| Formula | Space group | Case | measured | Method | Remark | Result |
|---|---|---|---|---|---|---|
| ordered RbMg0.5Cd0.5F3 | Fm-3m, cubic | +2% equibiaxial strain in (001), other strain components zero | - | WC | - | calculated band gap 4.77 eV |
| NbMo2Se4Te2 | P-6m2, hexagonal | +1.6% uniaxial deformation along [11-20], cell otherwise fixed | - | TM | - | density of states within about 0.2 eV of the Fermi level 0.425 states/eV per atom; spin polarisation near the Fermi level 2.57 %; largest spin moment on one atom 0.226 μB |
| BaSr3Cd4Bi4S2 | Amm2 | at 1.5 GPa | - | PBEsol | - | volume 30.0 Å³ per atom |
| Zr3SSe3Te2 | P3m1, trigonal | biaxially strained by -1.2% in the (0001) plane | - | vdW-DF-cx | - | volume 25.2 Å³ per atom |
| Ni2VTaO6 | R3, rhombohedral | - | - | r²SCAN+rVV10 | doubtful: it includes the strain energy of another functional's geometry | formation energy -2.25 eV per atom |
| MnRh2Cd4 | P4/mmm, tetragonal | - | - | LDA | - | net magnetic moment 0.00 μB per atom |
| VFe4AlSi2 | R3m, rhombohedral | -2.4% uniaxial deformation along [0001], cell otherwise fixed | - | PBEsol | - | density of states within about 0.4 eV of the Fermi level 0.478 states/eV per atom; energy relative to the unstrained cell 9.318 meV/atom; uniaxial stress, positive in tension -12.02 GPa |
| carbon diselenide | Cmce, orthorhombic | - | - | optB88-vdW | - | formation energy 0.68 eV per atom |
| C4H10N4Se2 | P21/c, monoclinic | - | - | rVV10 | - | calculated smallest direct gap 2.204 eV |
| Cu6Si | R-3m, rhombohedral | - | - | r2SCAN | - | density 8.390 g/cm³; mean distance to the nearest neighbour 2.439 Å; lattice constant a 4.030 Å; lattice constant c 17.28 Å; mean distance from the Si site to its 14 nearest neighbours 2.629 Å |
| Li2SrSnSe4 | I-42m, tetragonal | - | - | r2SCAN | - | formation energy -1.33 eV per atom |
| tungsten mononitride | P63mc, hexagonal | biaxially strained by -0.8% in the (0001) plane | - | r2SCAN | doubtful | energy relative to the unstrained cell 2.987 meV/atom |
| TiMoCo10 | R-3, rhombohedral | - | - | SevenNet-l3i5 (machine-learned potential) | - | formation energy -0.08 eV per atom |
| epsilon-elemental iron | - | uniaxially strained by +3% along [1-100] | - | r²SCAN+rVV10 | - | density of states within about 0.2 eV of the Fermi level 1.151 states/eV per atom; mean Fermi velocity 3.694 10⁵ m/s; energy relative to the unstrained cell 13.58 meV/atom; uniaxial stress, positive in tension 14.47 GPa |
| C6H6INO | P21, monoclinic | P = 1 GPa | - | rVV10 | - | hole mass (harmonic mean over directions) 1.382 m_e |
| MoS2 | P63mc | - | MoS2 (P63/mmc): formation enthalpy -276 kJ/mol, or -0.952 eV per atom | PET-OMAD-S (machine-learned potential) | doubtful: it includes the strain energy of another functional's geometry | formation energy -0.70 eV per atom |